According to r²SCAN with spin–orbit coupling, hole transport in Sb2Te3 (C2/m) (remark: The undoped crystal's own electrons and holes change the coefficient by 10 μV/K or more up to 10¹⁹ per cm³ at 600 K and up to 10²⁰ at 900 K, and the second set's often at heavier doping and lower temperature too. Those values, of which some even have their sign reversed, hang on the gap, and on giving electrons and holes the same relaxation time. r2SCAN usually makes a gap too narrow. HSE06 gives these bands a gap of 0.38 eV) has a 600 K Seebeck coefficient when doped to 1e+18 carriers per cubic centimeter of 27 μV K⁻¹.

According to r2SCAN, the Mössbauer hyperfine parameters of 197Au in AuPd3Pt2 (P4/mmm) has a QS(Au) of 0.17 mm/s, a Vzz(Au) of 1.65 ×10²¹ V/m² and a ηQ(Au) of 0.00.

According to r²SCAN with HSE06 band edges, substitutional Cl on the O site in Ba4Nb2O9 (P63/m) (site 12i at 0.11 0.36 0.61) has a classical nonradiative hole-trapping barrier (defect charge 0 before capture) of 2.05 eV.

According to r²SCAN+rVV10, the Mössbauer hyperfine parameters of 193Ir in Cl6HgIrTl (P312) has a QS(Ir) of -0.04 mm/s, a Vzz(Ir) of -0.27 ×10²¹ V/m² and a ηQ(Ir) of 0.00.

According to GW (G₀W₀@r²SCAN), Y3CuO6 (P-1) has a calculated E_gap of 2.47 eV.

At the HSE06 with spin–orbit coupling level, anti-Ruddlesden-Popper OSb2Sr4 (I4/mmm) shows a Seebeck coefficient along a at zero doping and T = 600 K of -369 μV K⁻¹ and a Seebeck coefficient along c at zero doping and T = 600 K of -134 μV K⁻¹.

At the r2SCAN level, Cu14AuAs (Amm2) shows a Vzz(Au) of -13.2 ×10²¹ V/m², a ηQ(Au) of 0.94, an absolute value of eQV_zz/h at the gold nucleus of 174 MHz and a highest pure quadrupole resonance frequency of gold of 99.1 MHz.

At the r2SCAN level, Y5Al2Sb (I4/mcm) shows a Vzz(Al) of -1.35 ×10²¹ V/m², a ηQ(Al) of 0.85, an absolute value of eQV_zz/h at the aluminum nucleus of 4.80 MHz and a highest pure quadrupole resonance frequency of aluminum of 1.30 MHz.

According to r2SCAN, Ba2(CO3)F2 (Pbcn) (at 300 K) has a κL,a of 1.3 W/m·K.

According to r2SCAN, the Mössbauer hyperfine parameters of 197Au in Al6Au3Y2 (P-62m) has a QS(Au) of 0.76 mm/s, a Vzz(Au) of 6.57 ×10²¹ V/m² and a ηQ(Au) of 0.76.

According to r2SCAN, Pd3Pt2V (Cmmm) has a ηQ(V) of 0.18, a Vzz(Pt) of -7.05 ×10²¹ V/m² and a ηQ(Pt) of 0.32.

According to GW (G₀W₀@r²SCAN), BiCuW2O8 (P-1) has a calculated E_gap of 2.39 eV. In experiments on BiCuW2O8 (P-1), the smallest direct gap is 1.95 eV (triclinic, powder, UV-vis absorption).

At the r2SCAN level, the Mössbauer hyperfine parameters of 197Au in AuNiZn6 (P4/mmm) shows a QS(Au) of 0.05 mm/s, a Vzz(Au) of 0.46 ×10²¹ V/m² and a ηQ(Au) of 0.00.

At the r2SCAN level, AuBaGa2 (R-3m) shows a T_vis of a 10 nm film of 46 %.

According to r2SCAN, Ca2Ir2La3 (C2/m) has a Vzz(Ir) of -11.1 ×10²¹ V/m² and a ηQ(Ir) of 0.03.

At the r2SCAN level, the Mössbauer hyperfine parameters of 197Au in AuRb3Sn4 (Pmmn) shows a QS(Au) of -4.32 mm/s, a Vzz(Au) of -40.6 ×10²¹ V/m² and a ηQ(Au) of 0.15.

According to r²SCAN+U, Ga4LaMn3O12 (Im-3) (at 300 K) has a cubic anharmonic force as a percentage of the harmonic force at classical thermal displacements of 13, a percentage contribution of four-phonon processes to the scattering of heat-carrying phonons of 5 and a coherences' conductivity κC as a percentage of total lattice thermal conductivity of 6.

At the r2SCAN level, the 197Au Mössbauer spectrum of RbAu(SeO4)2 (C2/m) shows a QS(Au) of -0.57 mm/s, a Vzz(Au) of -5.32 ×10²¹ V/m² and a ηQ(Au) of 0.25.

At the r2SCAN level, the Mössbauer hyperfine parameters of 189Os in GdGeOs2Si (I4mm) shows an Os Mössbauer quadrupole coupling constant e²qQ of 11.78 mm/s, a Vzz(Os) of 16.5 ×10²¹ V/m² and a ηQ(Os) of 0.57.

According to r2SCAN, Zr4IrZn (I422) has an absolute value of eQV_zz/h at the iridium nucleus of 81.5 MHz and a highest pure quadrupole resonance frequency of iridium of 40.7 MHz.

At the r2SCAN level, the 197Au Mössbauer spectrum of BaSr2CaAu (P4/mmm) shows a QS(Au) of -0.04 mm/s.

According to r2SCAN, Cr3Rh4Ru (I4/mmm) has an energy above the convex hull of 14 meV atom⁻¹.

According to r2SCAN, As2Mn3SiTi3 (P-62m) has a Weiss constant θ of 201 K.

At the r2SCAN level, Mn2FeAuN (P4/mmm) shows a Vzz(Mn) of -3.41 ×10²¹ V/m², a ηQ(Mn) of 0.60, an absolute value of eQV_zz/h at the manganese nucleus of 27.2 MHz, a highest pure quadrupole resonance frequency of manganese of 7.68 MHz and a Vzz(Fe) of 1.35 ×10²¹ V/m².